Computed values

orthorhombic CdAg2SiS4 [Pmn21], Ge dopant on a Si site, 1 out of 4 / B3PW91 / calculated widest gap near the Fermi level 2.425 eV / calculated gap between filled and empty levels 2.425 eV; vs measured: undoped CdAg2SiS4 (Pmn21): band gap 2.56 eV (powder, diffuse reflectance)